| crystal | space group | system | functional | remark | result | experiment |
|---|---|---|---|---|---|---|
| trigonal NbSi$_2$C$_3$ | P3m1 | neutral vacancy on the Si sublattice (site 2 of 2), 24-atom cell | GGA-PBEsol | - | density of states within about 0.4 eV of the Fermi energy 0.272 states/eV per atom | - |
| tetragonal LiFeP(1 0 0) surface | P4/nmm | 7.3 Å film | PET-OMat-S (machine-learned potential) | - | surface formation energy 1.52 J m-2 | - |
| LiAuAsCl | Pmmn | (010) surface, 9.5 Å film | GGA-PBEsol | - | density of states within about 0.2 eV of the Fermi energy 0.154 states/eV per atom | - |
| orthorhombic gold(I) sulfate (Au$_2$SO$_4$) | Fddd | freestanding sheet, 1 layer | r2SCAN+rVV10 | - | ionization potential 5.99 eV | - |
| orthorhombic CsPbIClBr | Pmmm | - | GGA-PBEsol | - | calculated density 4.668 g/cm3; average nearest-neighbour interatomic distance 3.150 angstrom; average distance between Cl and its 2 nearest neighbours 2.800 angstrom; average distance between I and its 2 nearest neighbours 3.139 angstrom | - |
| C14 SrMg$_2$ | - | - | PET-MAD-S 1.6 (machine-learned potential) | - | volume 32.2 A^3/atom | volume 31.40 Å³/atom (diffraction) |
| ferroelectric lithium niobate(11-20) surface | R3c | 7.7 Å film | HSE06@PBE | - | ionization potential 8.33 eV | - |
| Y3Ru | Pnma | (010) surface, 9.1 Å film | rev-vdW-DF2 | - | work function 2.91 eV | - |
| monoclinic Co$_2$NiSn$_2$S$_2$ | C2/m | - | GGA-PBE | - | total magnetic moment per atom 0.10 μB per atom | - |
| tetragonal thallium gallium diselenide (TlGaSe$_2$) | I4/mcm | (1 0 0) facet, 11.7 Å film | LDA | - | E$_{vac}$ − E$_{CBM}$ 5.19 eV | - |
| TaWS2Se2 | P-6m2 | Sb substituting for Se, 1 in 8 | r2SCAN+D3(BJ) | - | a 3.313 angstrom; lattice constant c 12.73 angstrom; avg. dopant–NN distance (3 neighbors) 2.777 angstrom; atomic volume change ΔΩ/Ω$_0$ 1.196 % | - |
| monoclinic TaNbO$_5$ | Pm | Nb-site Zr, 1 in 4 | optB88-vdW | doubtful: it includes the strain energy of another functional's geometry | substitution energy E$_{sub}$ -0.21 eV | - |
| β-Bi$_2$Pd | - | neutral Bi antisite on the Pd site, 27-atom cell | r2SCAN+D3(BJ) | - | average outward movement of the atoms coordinating the defect site 0.212 angstrom; max. displacement of host atoms 0.247 angstrom | - |
| clinosafflorite (cobalt diarsenide) | - | (0 1 0) facet, 11.6 Å film | GGA-PBEsol | - | surface formation energy 1.49 J m-2 | - |
| orthorhombic In$_5$AlAs$_4$P$_2$ | Pmm2 | - | r²SCAN | - | a 4.210 angstrom; cell length b 12.68 angstrom; lattice constant c 5.954 angstrom | - |
| In2AsSb | Pmn21 | (100) surface, 6.8 Å film | GGA-PBE | - | calculated direct band gap 0.448 eV | InAs0.50Sb0.50 (alloy, zinc blende, F-43m): band gap 0.11 eV (film, 5 K, magneto-infrared transmission) |